- Al3Ga2ScN6 (space group Cm): HSEsol theoretical smallest direct gap 4.444 eV
- CdI2-type hafnium diselenide: HSE06@PBE theoretical smallest direct gap 2.243 eV; vs measured: smallest direct gap = 2.02 eV (1T, reflectivity)
- Ga2TeSe (space group P63mc): HSE06@PBE theoretical smallest direct gap 1.067 eV; vs measured: GaTe0.5Se0.5 (alloy, monoclinic, C2/m): band gap = 1.8 eV (nanostructure, photoluminescence)
- ordered InSe0.5S0.5 (space group R3m), biaxially strained by +2.25% in the (0001) plane: PBE+D3(BJ) (remark: doubtful: the gap is so narrow that the bands may be crossed or inverted) theoretical smallest direct gap 0.111 eV
- SnHfO4 (space group P2/c): PBEsol theoretical smallest direct gap 3.141 eV
- Mg3CdO4 (space group Pm-3m), -0.5% biaxial strain in the (111) plane: AM05 theoretical smallest direct gap 3.087 eV
- Ga2Al2P2AsSb (space group Cm), (100) in-plane biaxial strain of -1.5%, no out-of-plane cell relaxation: HSE06@PBE theoretical smallest direct gap 1.363 eV
- ordered In0.5Ga0.5S (space group P-3m1): HSE06 theoretical smallest direct gap 1.935 eV
- Mo2S3Se (space group Cm): LDA theoretical smallest direct gap 1.460 eV
- W4SSe7 (space group P3m1), -1% biaxial strain in the (0001) plane: GFN1-xTB (tight binding) theoretical smallest direct gap 1.538 eV
- Ag2KCs3Sb2 (space group Pm), biaxially strained by -3% in the (001) plane: LAK theoretical smallest direct gap 1.391 eV
- β-silicon tetrabromide, biaxially strained by +0.5% in the (100) plane: r2SCAN+D3(BJ) theoretical smallest direct gap 4.746 eV
- ordered ZnS0.75Se0.25 (space group P3m1), uniaxially strained by +2% along [0001]: HSE06@PBE theoretical smallest direct gap 2.764 eV
- RbAuSe (space group Cmcm), +4.5% shear strain between [001] and [010]: GW (G0W0@PBE) theoretical smallest direct gap 3.143 eV
- Hf2LaKO6 (space group Amm2), pressure 8 GPa, input symmetry Amm2 (No. 38): HSE06 theoretical smallest direct gap 5.268 eV
- AlSc2InSe6 (space group R3): LDA theoretical smallest direct gap 0.754 eV